DFT results

* Li<sub>2</sub>BaSnTe<sub>4</sub> [I-42m]: r2SCAN+rVV10 volume 33 Å³/atom
* LaMg<sub>3</sub>Rh [P2<sub>1</sub>/m]: DFT-r2SCAN volume 23 Å³/atom
* GdHg<sub>3</sub> [P6<sub>3</sub>/mmc]: DFT-r2SCAN volume 24 Å³/atom
* Hf<sub>2</sub>VFeAl<sub>2</sub> [Cmcm]: DFT-r2SCAN volume 16 Å³/atom
* MoBe8Sn4Si3P16 [I-4]: DFT-r2SCAN volume 18 Å³/atom
* Mg<sub>2</sub>TeSe [R3m]: r2SCAN+rVV10 volume 30 Å³/atom
* ThNi<sub>2</sub> [Cmmm], no spin: DFT-r2SCAN volume 18 Å³/atom; vs expt.: ThNi2 (P6/mmm): volume 17.50 Å³/atom (diffraction)
* GaNbO<sub>3</sub> [R-3]: r2SCAN+rVV10 volume 16 Å³/atom
* Ta<sub>5</sub>Ga<sub>3</sub> [I4/mcm]: DFT-r2SCAN volume 17 Å³/atom
* Y<sub>2</sub>ThN [Immm]: r2SCAN+rVV10 volume 24 Å³/atom
* Pd<sub>2</sub>Te<sub>3</sub> [R-3m]: r2SCAN+rVV10 volume 24 Å³/atom
* TbTiGe [I4/mmm]: DFT-r2SCAN volume 21 Å³/atom; vs expt.: TbTiGe (P4/nmm): volume 21.07 Å³/atom (diffraction)
* Mg<sub>2</sub>CoGa<sub>3</sub> [Cmcm]: DFT-r2SCAN volume 16 Å³/atom
* Na<sub>2</sub>SO<sub>3</sub> [P-3]: r2SCAN+rVV10 volume 13 Å³/atom; vs expt.: volume 13.10 Å³/atom (diffraction)
* LiTiVO<sub>4</sub> [Imma]: r2SCAN+U+rVV10 volume 10 Å³/atom
* Ti<sub>6</sub>WRh<sub>5</sub> [Cmmm]: DFT-r2SCAN volume 15 Å³/atom
* Be<sub>3</sub>As<sub>2</sub> [Ia-3], no spin: r2SCAN+rVV10 volume 15 Å³/atom
* CaPd<sub>2</sub>In [P6<sub>3</sub>/mmc]: DFT-r2SCAN volume 21 Å³/atom
* Fe3InGe2 [P6/mmm]: DFT-r2SCAN volume 16 Å³/atom
* HgSO<sub>4</sub> [Pmn2<sub>1</sub>]: DFT-r2SCAN volume 13 Å³/atom; vs expt.: volume 12.59 Å³/atom (diffraction)
* BaTbAgTe<sub>3</sub> [Cmcm]: r2SCANh volume 33 Å³/atom
* TaHSe [P-3m1]: rev-vdW-DF2 volume 15 Å³/atom
* Ba16Mn7GaO32 [C2/m]: r2SCAN+U volume 15 Å³/atom
* Ba<sub>2</sub>MnTiO<sub>6</sub> [R-3m]: r2SCAN+U volume 13 Å³/atom
* Cu<sub>3</sub>ScSe<sub>3</sub> [R-3]: DFT-r2SCAN volume 18 Å³/atom
* V<sub>4</sub>Ni<sub>5</sub> [I4/mmm]: DFT-r2SCAN volume 12 Å³/atom
* danburite (CaSi<sub>2</sub>B<sub>2</sub>O<sub>8</sub>): DFT-r2SCAN volume 10 Å³/atom; vs expt.: volume 10.45 Å³/atom (298 K, diffraction)
* NiAl8Si7O28 [P1]: DFT-r2SCAN volume 11 Å³/atom
* CsNaSn [P-3m1]: rev-vdW-DF2 volume 51 Å³/atom
* Ta<sub>2</sub>As<sub>4</sub>O<sub>11</sub> [P-1]: DFT-r2SCAN volume 15 Å³/atom
* Mn<sub>3</sub>B [Cmcm]: DFT-r2SCAN volume 11 Å³/atom
* Ag<sub>16</sub>Sn<sub>7</sub>WSe<sub>16</sub>S<sub>8</sub> [Pm]: r2SCAN+rVV10 volume 26 Å³/atom